Simulation summary

At the GW (G₀W₀@PBE) level, orthorhombic dicalcium silicide [No. 62] (-3% strain applied along the [010] axis) shows a calculated smallest direct gap of 0.783 eV. Experimentally, unstrained Ca2Si (Pnma) has a band gap of 0.9 eV (298 K).
At the PBE0@PBE level, Li$_{2}$HCl [No. 166] (+1% strain applied along the [1$\bar{1}$00] axis) shows a calculated smallest direct gap of 5.734 eV.
According to DFT-PBEsol, mullite-type Bi$_{2}$Ga$_{2}$Al$_{2}$O$_{9}$ has a calculated smallest direct gap of 2.639 eV.
According to GW (G₀W₀@PBE), ilmenite-type magnesium metasilicate has a calculated smallest direct gap of 8.562 eV. Experiment gives MgSiO3 (enstatite, Pbca) a band gap of 8.8 eV (300 K, normal-incidence specular reflectance).
According to DFT-PBE, cubic strontium titanate has a calculated smallest direct gap of 2.203 eV. Measurements on SrTiO3 (Pm-3m) find a smallest direct gap of 3.75 eV (perovskite, ellipsometry).
At the DFT-PBE level, Li$_{6}$NBr$_{3}$ [No. 12] shows a calculated smallest direct gap of 2.409 eV.
At the DFT-PBE level, Hf$_{2}$TiSiO$_{8}$ [No. 119] (+2% biaxial strain parallel to (001)) shows a calculated smallest direct gap of 3.907 eV.
At the DFT-PBE level, GeF2 [P212121] shows a calculated smallest direct gap of 4.338 eV.
At the PBE+D3(BJ) level, W4S3Se5 [P3m1] (+2% biaxial strain in the (0001) plane, other dimensions held) shows a calculated smallest direct gap of 1.021 eV.
According to PBE0@PBE, an atomically thin sheet of Hf$_{3}$S$_{4}$Se$_{2}$ (uniaxial ΔL/L$_{0}$ = +0.5% along the in-plane direction orthogonal to a shortest lattice vector) has a calculated smallest direct gap of 2.696 eV.
At the DFT-r2SCAN level, ordered Si$_{0.5}$Ge$_{0.5}$ [No. 8] shows a calculated smallest direct gap of 1.237 eV.
According to GW (G₀W₀@PBE), 4H-SiC [P63mc] (+1% biaxial strain in the (0001) plane) has a calculated smallest direct gap of 4.305 eV. Experimentally, unstrained SiC (3C, F-43m) has a smallest direct gap of 6.0 eV (298 K).
According to PBE0@PBE, MgAg$_{6}$Cl$_{8}$ [No. 225] (+1.6% biaxial strain parallel to (110)) has a calculated smallest direct gap of 3.309 eV.
According to HSE06@PBE, MgHgSe2 [Pm] has a calculated smallest direct gap of 1.340 eV.
At the mBJ level, wurtzite-derived magnesium germanium nitride (-1.5% strain applied along the [001] axis) shows a calculated smallest direct gap of 4.278 eV. In the lab, MgGeN2 (Pna21) shows a band gap of 4.28 eV (film, optical transmittance).
At the DFT-HSE06 level, ordered In$_{0.5}$Ga$_{0.5}$P [No. 156] shows a calculated smallest direct gap of 1.329 eV. When In0.5Ga0.5P (alloy, F-43m) is measured, the band gap is 1.9 eV (298 K, direct, random alloy (disordered Ga/In)).
According to DFT-r2SCAN, Pb$_{3}$ZrTi$_{2}$O$_{9}$ [No. 25] (+1% biaxial strain parallel to (001)) has a calculated smallest direct gap of 2.651 eV.
At the DFT (LDA) level, Ga$_{5}$AlP$_{6}$ [No. 156] shows a calculated smallest direct gap of 1.176 eV.
According to HSE06@PBE, TlO$_{4}$Cl [No. 216] has a calculated smallest direct gap of 6.234 eV.
According to GW (G₀W₀@PBE), cubic indium phosphide [No. 216] (+1.2% [110]/[001] shear strain) has a calculated smallest direct gap of 1.167 eV. As measured, unstrained InP (F-43m) has a band gap of 1.35 eV (300 K).
At the DFT (LDA) level, Cd$_{3}$Mg$_{4}$O$_{7}$ [No. 44] shows a calculated smallest direct gap of 1.061 eV.
At the HSE06@PBE level, Li2TaNbO6 [R-3] shows a calculated smallest direct gap of 4.857 eV.
According to HSE06@PBE, NaAgO [No. 139] (+2% strain applied along the [001] axis) has a calculated smallest direct gap of 2.502 eV.
At the GW (G₀W₀@PBE) level, TiGeO$_{4}$ [No. 65] ((001)-plane biaxial strain: +1.6%, cell clamped out of plane) shows a calculated smallest direct gap of 2.702 eV.
At the DFT (LDA) level, ordered MoS$_{0.5}$SeTe$_{0.5}$ [No. 6] shows a calculated smallest direct gap of 0.959 eV.
At the GW (G₀W₀@LDA) level, RbI (rubidium iodide) [No. 225] (constrained to the KI lattice) shows a calculated smallest direct gap of 6.083 eV. Measurements on unstrained RbI (rocksalt, Fm-3m) find a band gap of 6.0 eV (80 K, direct, Γ15(3/2)-Γ1 interband threshold, optical absorption).
At the GW (G₀W₀@PBE) level, CsSrF$_{3}$ (cesium strontium fluoride) [No. 221] shows a calculated smallest direct gap of 9.563 eV.
At the SCAN level, InAlSb2 [R3m] (+1.5% biaxial strain in the (0001) plane) shows a calculated smallest direct gap of 0.483 eV.
At the HSEsol level, CuAu-I ordered InGaAs2 [P-4m2] shows a calculated smallest direct gap of 0.292 eV. Measurements on Ga0.5In0.5As (alloy, F-43m) find a band gap of 0.75 eV.
At the DFT-HSE06 level, YAlS$_{3}$ [No. 167] (at 2.5 GPa) shows a calculated smallest direct gap of 2.279 eV.
According to LDA (VWN), Sb$_{2}$Se$_{2}$Te [No. 166] (+2% biaxial strain parallel to (0001)) (remark: doubtful: the gap is so narrow that the bands may be crossed or inverted) has a calculated smallest direct gap of 0.027 eV.
At the HSE06@PBE level, ordered AlSb$_{0.25}$As$_{0.75}$ [No. 215] (+1.5% biaxial strain parallel to (001)) shows a calculated smallest direct gap of 1.228 eV.